DFT results

| Formula | Symmetry | Case | Theory | Remark | Result | experimental value |
|---|---|---|---|---|---|---|
| InGaO$_{3}$ | Cm | - | CHGNet 0.3.0 (machine-learned potential) | - | mean atomic volume 13 Å^3/atom | InGaO3 (P63/mmc): volume = 11.42 Å³/atom (diffraction) |
| MgZnO$_{2}$ | R3m | biaxial ε$_{∥}$ = -4.5%, (0001) plane | HSE06@PBE | - | computed smallest valence-to-conduction band gap at the same k-point 3.398 eV | MgZnO2 (alloy, P63mc): band gap = 4.5 eV (film) |
| W$_{3}$MoSi$_{8}$ | Cmmm | biaxial ε$_{∥}$ = +0.5%, (100) plane | DFT-PBE | - | E$_{strained}$ − E$_{unstrained}$ 1.115 meV atom⁻¹; mean biaxial stress (tension positive) 2.700 GPa | - |
| LiPt$_{6}$Mg | P4/mmm | at the lattice parameters of LiPt$_{6}$Zn | DFT-PBEsol | - | electronic density of states near the Fermi level (within about 0.2 eV) 0.711 states/eV per atom | - |
| Ti5Al2C3 | R-3m | -1.5% biaxial strain in the (0001) plane | DFT-PBEsol | - | mean atomic volume 13 Å^3/atom | - |
| MgZnNBr | R3m | under 1.5 GPa | r2SCAN+D3(BJ) | - | computed band gap 1.8 eV | - |
| GeSi$_{5}$ | P3m1 | - | PBE0@PBE | - | computed band gap 1.7 eV | - |
| Au$_{3}$Si | Fm-3m | - | PET-OMAD-S (machine-learned potential) | - | mean atomic volume 17 Å^3/atom | - |
| Ge$_{2}$ZrTiO$_{6}$ | P4mm | - | DFT (LDA) | - | mean atomic volume 12 Å^3/atom | - |
| GeSi$_{2}$N$_{4}$ | P2$_{1}$/m | uniaxial [010] strain of +2% | DFT-PBEsol | - | a 7.709 Å; unit-cell edge length b 3.024 Å; lattice parameter c 7.739 Å; D$_{calc}$ 3.912 g/cc; mean NN distance 1.753 Å; distance from germanium to the closest atom in its first coordination shell 1.829 Å | - |
| BiSbO$_{3}$ | R-3 | - | HSE06@PBE | - | computed smallest valence-to-conduction band gap at the same k-point 3.622 eV | - |
| copper zinc tin selenide | Fmm2 | - | PBE+D3 | - | computed band gap 0.0 eV | Cu2ZnSnSe4 (I-4): band gap = 1.0 eV (direct) |
| tetragonal sodium niobium oxide | P4/mbm | biaxial ε$_{∥}$ = +1%, (110) plane | CHGNet 0.3.0 (machine-learned potential) | - | mean atomic volume 13 Å^3/atom | unstrained NaNbO3 (Pbcm): volume = 11.89 Å³/atom (diffraction) |
| Nb$_{7}$Co$_{6}$ μ phase | - | - | DFT-PBEsol | - | electronic density of states near the Fermi level (within about 0.4 eV) 1.064 states/eV per atom | - |
| marcasite iron ditelluride | Pnnm | uniaxial strain ∥ [010]: -3%, transverse dimensions constant | PET-OMat-S (machine-learned potential) | without LO-TO splitting | ω$_{max}$(Γ) 281 cm-1 | - |
| Pb$_{4}$S$_{3}$Se | C2/m | - | DFT-r2SCAN | doubtful | CBM effective mass 0.17 m₀ | - |